DFT results

formula & symmetry & case & method & result & measured \\
\hline
BaPdIn2 & Cmcm & - & r2SCAN meta-GGA & total magnetic moment per atom 0.00 μ_B/atom & - \\
Ag2PdO4 & P42/mmc & no spin & GGA-PBE & volume 13.5 Å³ per atom & - \\
LaBiFe2O6 & R-3 & - & r2SCAN+rVV10 & density 7.75 g/cm^3; signed distance to the hull of all other phases (positive above) 31 meV atom⁻¹; cohesive energy per atom 5.54 eV atom⁻¹ & - \\
double perovskite Cs₂KAgF₆ & - & - & HSE06 hybrid DFT & calculated direct gap Eg^dir 3.09 eV & - \\
KNaRh₄As₄ & P4/mmm & - & r2SCAN meta-GGA & density 6.31 g/cm^3; signed distance to the hull of all other phases (positive above) 0 meV atom⁻¹; cohesive energy per atom 4.18 eV atom⁻¹; DOS at EF 0.30 per eV per atom & - \\
SrMn₂O₄ & Ama2 & - & GGA-PBEsol & largest site-resolved magnetic moment 2.90 μ_B; spontaneous magnetization 0.00 T; energetic preference for ferromagnetism over the lowest-lying alternative ordering -115 meV per magnetic atom & - \\
Zn3(BO3)2 & C2 & - & r2SCAN+U & volume 10.4 Å³ per atom & Zn3(BO3)2 (Cc): volume 11.16 Å³/atom (diffraction) \\
Mn₄SiSe₂ & I4/mmm & - & r2SCAN meta-GGA & largest site-resolved magnetic moment 3.96 μ_B; spontaneous magnetization 0.00 T; energetic preference for ferromagnetism over the lowest-lying alternative ordering -344 meV per magnetic atom & - \\
V2SiS4 & Fd-3m & - & r2SCAN meta-GGA & largest site-resolved magnetic moment 2.22 μ_B; spontaneous magnetization 0.00 T; energetic preference for ferromagnetism over the lowest-lying alternative ordering -186.9 meV per magnetic atom & - \\
perovskite KNiF3 & Pm-3m & transition: Néel & PBE+U linear response, mean field & mean-field Néel temperature T_N from linear-response theory 269 K & - \\
Na₃In₂Sn₂Bi & Cmcm & - & DFT-LDA & volume 27.7 Å³ per atom & - \\
LiW2BO8 & P21 & - & r2SCAN meta-GGA & density 6.01 g/cm^3; signed distance to the hull of all other phases (positive above) 85 meV atom⁻¹; cohesive energy per atom 6.19 eV atom⁻¹ & - \\
gold(I) chloride & I4₁/amd & - & r2SCAN+D4 & volume 24.9 Å³ per atom & - \\
FeVO₃ & R3c & - & r2SCAN+U & calculated VBM–CBM gap 1.09 eV & - \\
AgSbCl6 & R-3 & - & GGA-PBE & density 3.29 g/cm^3; signed distance to the hull of all other phases (positive above) -2 meV atom⁻¹; cohesive energy per atom 2.37 eV atom⁻¹ & - \\
Sr2Cu3O4Cl2 & I4/mmm & - & r2SCAN+rVV10 & density 4.50 g/cm^3; signed distance to the hull of all other phases (positive above) 37 meV atom⁻¹; cohesive energy per atom 4.57 eV atom⁻¹ & - \\